Computed values

- AgCuIn in I4mm: HSE DOS near EF (about ±0.2 eV) 0.209 states/eV per atom, mean carrier speed at the Fermi energy 13.52 10⁵ m/s
- HfTaTi2N4 in Pmmm: PET-MAD-S 1.6 (machine-learned potential) formation enthalpy -1.73 eV per atom
- InGa5P3Sb3 in #156, biaxially strained by -3% in the (11-20) plane: WC computed energy band gap 0.00 eV
- Hf3TiCN3 in Pm-3m: LDA Hill-averaged Poisson ratio 0.226, longitudinal sound velocity vl (polycrystalline) 6.813 km/s, shear sound speed (polycrystalline) 4.052 km/s, Debye temperature ΘD from the average sound velocity 601.2 K
- B2NP in #156: SCAN computed direct gap Eg,dir 1.218 eV
- Sn8S3Se4Te in #160, in the Ge8S3Se4Te lattice: HSE computed energy band gap 0.00 eV
- Sc3GaC (scandium gallium carbide) in #194: GGA-PBEsol formation enthalpy -0.60 eV per atom
- MgSiP2 in Cm: HSE computed direct gap Eg,dir 1.003 eV; vs experiment: MgSiP2 (chalcopyrite, I-42d): band gap = 2.03 eV
- intermetallic In4Pb in #12: HSE12 computed energy band gap 0.00 eV
- La2O2S in #58: LDA cell volume per atom 18.9 Å³ per atom; vs experiment: La2O2S (P-3m1): volume = 19.70 Å³/atom (diffraction)
- Na2In2S3Se in C2: HSE ρ_calc 3.372 g cm⁻³, nearest-neighbor distance averaged over all atoms 2.558 angstrom, a 12.36 angstrom, unit-cell parameter b 6.437 angstrom, length of lattice vector c 6.504 angstrom, angle β between the conventional lattice vectors a and c 120.9 deg
- In2Al5As4P3 in #160, biaxially strained by -0.5% in the (0001) plane: GGA-PBEsol (remark: doubtful) static dielectric constant ε0 12.1
- intermetallic MgLu3Y2 in #123: AM05+U DOS near EF (about ±0.2 eV) 1.348 states/eV per atom
- intermetallic Ir2Ni in #71: LDA (VWN) DOS near EF (about ±0.2 eV) 1.119 states/eV per atom, mean carrier speed at the Fermi energy 3.680 10⁵ m/s
- Mg8Se5S3 in I4/mmm: LDA ΔH_mix relative to MgS (Fm-3m) and MgSe (Fm-3m) 19.64 meV per atom
- Ba2InSbO6 in #225: r²SCAN a 8.291 angstrom, ρ_calc 7.077 g cm⁻³, nearest-neighbor distance averaged over all atoms 2.195 angstrom; vs experiment: a = 8.269 Å (cubic, doubled cell); Ba2InSbO6 (tetragonal): density = 7.33 g/cm³
- CsKSe (cesium potassium selenide) in #216: LDA cell volume per atom 40.3 Å³ per atom
- Ga2SSeTe in #8: GGA-PBEsol hole eff. mass (directional harmonic avg.) 0.588 m_0, GH 18.52 GPa, VRH-averaged elastic modulus E 45.97 GPa, Hill-averaged Poisson ratio 0.241, longitudinal sound velocity vl (polycrystalline) 3.331 km/s
- CdHg2Zn2Se5 (cadmium mercury zinc selenide) in #160: GGA-PBEsol formation enthalpy -0.44 eV per atom
- Al4CO4 in #36, +1% strain applied along the [010] axis: r²SCAN (remark: without LO-TO splitting) ω_max(Γ) 915 1/cm
- NbV3Fe4Sb4 (niobium vanadium iron antimonide) in #215: PET-OMat-S (machine-learned potential) lattice thermal conductivity (κxx + κyy + κzz)/3 at room temperature 14.66 W/m-K, lattice thermal conductivity (κxx + κyy + κzz)/3 at room temperature with one isotope per element 14.74 W/m-K
- C2Cl4S2 in P21/c: r2SCAN+D3(BJ) cell volume per atom 21.9 Å³ per atom
- AlP in P42/mnm, +3% biaxial strain in the (100) plane: LDA (remark: doubtful) static dielectric constant ε0 10.9; vs experiment: unstrained AlP (zincblende, F-43m): static permittivity = 9.8 (298 K)
- Mn3Ge (manganese germanide) in #194: LDA DOS near EF (about ±0.2 eV) 1.224 states/eV per atom, spin polarization around the Fermi energy 42.79 %, maximum atom-resolved spin moment 1.611 μ_B; vs experiment: ordered moment = 2.2 μB (hexagonal, breathing kagome, for Mn, 10 K, polarized neutron diffraction)
- Hf3VN4 (hafnium vanadium nitride) in #25: OFR2 DOS near EF (about ±0.2 eV) 0.462 states/eV per atom
- Li2CaSi (lithium calcium silicide) in #216: LDA cell volume per atom 18.4 Å³ per atom
- In2GaAl3P6 (indium gallium aluminum phosphide) in #21: r²SCAN ρ_calc 3.548 g cm⁻³, nearest-neighbor distance averaged over all atoms 2.404 angstrom, a 5.616 angstrom, unit-cell parameter b 16.84 angstrom, length of lattice vector c 5.603 angstrom, mean bond length between the P site and its 4 nearest neighbours 2.432 angstrom
- B3As2Sb in #119: r²SCAN a 3.495 angstrom, length of lattice vector c 14.88 angstrom, ρ_calc 5.558 g cm⁻³, nearest-neighbor distance averaged over all atoms 2.121 angstrom, shortest As–neighbor distance in the first coordination shell 2.098 angstrom, distance from arsenic to the furthest atom in its first coordination sphere 2.108 angstrom
- HgZn3SeTe3 in #25: Stillinger-Weber (force field) cell volume per atom 28.1 Å³ per atom
- SiCN2 in Pmn21, +2% biaxial strain in the (001) plane: MACE-MPA-0 (machine-learned potential) cell volume per atom 9.7 Å³ per atom
- L12 CrNi3: HSE (remark: doubtful: the cell isn't fully relaxed) magnetic moment per atom 0.59 μB per atom
- Ti6Al3C2N in Cm, +2.4% biaxial strain in the (010) plane, other dimensions held: GGA-PBEsol DOS near EF (about ±0.4 eV) 0.463 states/eV per atom, strain energy Es 16.66 meV per atom, avg. in-plane stress (+ = tension) 7.875 GPa